Simulation summary

[DFT-LDA] rhombohedral ordered Mg0.5Cd0.5Te (R-3m, #166): atomic volume = 26.4 Å3/atom
[PET-OMAD-S+D3(BJ) (machine-learned potential)] Hf3SSe5 (P3m1), at 1 GPa: atomic volume = 21.6 Å3/atom
[GGA-PBE] TaSnS2 (P63/mmc): atomic volume = 21.4 Å3/atom [measured: volume = 20.49 Å³/atom (diffraction)]
[WC] CuAu-ordered In0.5Ga0.5Sb: atomic volume = 32.1 Å3/atom
[GGA-PBEsol] monoclinic IrLi2O3 (C2/m, #12), uniaxial strain ε = +1% along [001]: atomic volume = 12.8 Å3/atom
[GGA-PBEsol] tetragonal VRu2Hf2N5 (I4/mmm, #139): atomic volume = 10.2 Å3/atom
[GGA-PBE] 2H-GaAgO2, (0001) biaxial strain, ε = -1.2%: atomic volume = 12.3 Å3/atom [measured: unstrained GaAgO2 (Pna21): volume = 13.59 Å³/atom (293 K, diffraction)]
[PET-OMAD-S (machine-learned potential)] tetragonal TiCaO3 perovskite, uniaxial strain ε = -2% along [110]: atomic volume = 10.9 Å3/atom [measured: unstrained TiCaO3 (I4/mcm): volume = 11.76 Å³/atom (298 K, diffraction)]
[DFT-LDA] monoclinic ordered Hf0.75Zr0.25O2 (C2/m, #12), (001) biaxial strain, ε = -1%: atomic volume = 12.1 Å3/atom
[r²SCAN] orthorhombic ZrPb2GeO6 (Amm2, #38): atomic volume = 13.8 Å3/atom
[PET-OMAD-S+D3(BJ) (machine-learned potential)] monoclinic Mo2W2S7Se (Pm, #6), (001) biaxial strain, ε = -2.4%: atomic volume = 16.1 Å3/atom
[PET-MAD-S 1.6 (machine-learned potential)] trigonal V2Ag4O7 (P-3m1, #164): atomic volume = 15.3 Å3/atom